Computed values

| crystal | symmetry | system | theory | volume [Å³ per atom] | observed |
|---|---|---|---|---|---|
| Cu2MnTiTe4 | I-42m | at 4 GPa | PBEsol | 25.4 | - |
| Ag2TaNbO6 | R3 | +1.2% biaxial strain in the (0001) plane | PBEsol | 12.1 | - |
| MgLaAlO4 | I4mm | - | PBE | 12.3 | - |
| ordered AlP0.5As0.5 | P3m1 | +3% uniaxial strain along [0001] | RPBE | 23.0 | - |
| CaPt2Cd | Fm-3m | - | PET-OMat-S (machine-learned potential) | 19.4 | - |
| ordered Si0.5Ge0.5 | Pmm2 | - | GFN1-xTB (tight binding) | 23.1 | - |
| In3P2As | P3m1 | -0.5% biaxial strain in the (0001) plane | GFN1-xTB (tight binding) | 26.9 | - |
| Cd2HgS2Se | P3m1 | - | Stillinger-Weber (force field) | 25.8 | - |
| monoclinic MnSb2S4 | - | +0.75% biaxial strain in the (001) plane | rev-vdW-DF2 | 22.8 | unstrained MnSb2S4 (Pnma): volume 22.45 Å³/atom (diffraction) |
| Ba3Ti2SnO9 | Cmmm | -1% biaxial strain in the (001) plane | rigid-ion Morse (force field) | 13.1 | - |
| rock-salt PbSe | Fm-3m | -2% biaxial strain in the (001) plane | PBE+rVV10L | 28.4 | unstrained PbSe (Fm-3m): volume 28.71 Å³/atom (diffraction) |
| SnZn2O3 | I-4m2 | - | PBEsol | 13.9 | - |
| GaBAsSb | R3m | - | LDA | 19.1 | - |
| zinc-blende ZnS | F-43m | - | PBEsol | 19.2 | volume 19.78 Å³/atom (diffraction) |
| SrGaGeH | P3m1 | - | PBE | 19.7 | - |
| ordered In0.5Ga0.5P | P3m1 | +1.5% biaxial strain in the (0001) plane | vdW-DF | 25.7 | - |